First-principles data

BaAs2 (P21/m, monoclinic) by GGA-PBEsol → cell volume per atom 27.7 A^3/atom; vs experiment: BaAs2 (Pc): volume 28.99 Å³/atom (diffraction)
CaZrH6 (Fm-3m, cubic) by PET-MAD-S 1.6 (machine-learned potential) → lowest q = 0 optical phonon frequency ν_opt (minus sign if imaginary) -514.6 cm-1
CaAuAs (Cmcm) by r2SCAN meta-GGA → lattice parameter a 4.416 Å, b 7.633 Å, c-axis length 7.965 Å, crystal density 7.719 g/cm3, ⟨dNN⟩ 2.774 Å, average distance between Ca and its 12 nearest neighbours 3.233 Å
RbGeSbBr6 (P312, trigonal) by optB88-vdW (remark: doubtful: it relaxed to a cell whose proportions differ from the given one's by over 8%) → ΔHf -1.16 eV per atom
InB4NAs4 (R3m, rhombohedral) by MACE-MPA-0 (machine-learned potential) (remark: without LO-TO splitting) → maximum zone-center phonon frequency (no LO-TO splitting) 634 cm-1
NiPtH6 (R-3, rhombohedral) by BLYP → near-Fermi-level density of states (DOS, window half-width ≈ 0.2 eV) 0.153 states/eV per atom
chromium (Cr) (Pm-3n, cubic) by GGA-PBEsol → near-Fermi-level density of states (DOS, window half-width ≈ 0.4 eV) 0.824 states/eV per atom
NaBaCaAgBr6 (R3, rhombohedral) by r2SCAN meta-GGA → ⟨ε∞⟩ 3.137, mean long-wavelength refractive index 1.771, ne − no -0.003
Ag2NiSi (P63/mmc, hexagonal) by MACE-MPA-0 (machine-learned potential) → GH 36.93 GPa, isotropic Young's modulus in the Voigt–Reuss–Hill (VRH) scheme 98.69 GPa, second-order elastic constant C11 163.9 GPa, second-order elastic constant C12 101.3 GPa, second-order elastic constant C13 76.62 GPa, second-order elastic constant C33 105.9 GPa
NbRu2Al (Fm-3m) by optB88-vdW → cell volume per atom 14.9 A^3/atom; vs experiment: volume 14.43 Å³/atom (diffraction)
CuAl (P6/mmm, hexagonal), on the lattice of NiAl by r2SCAN-L → near-Fermi-level density of states (DOS, window half-width ≈ 0.2 eV) 0.272 states/eV per atom
Al2Se5 (I4/m), -1% biaxial strain in the (001) plane by GGA-PBEsol (remark: without LO-TO splitting) → maximum zone-center phonon frequency (no LO-TO splitting) 399 cm-1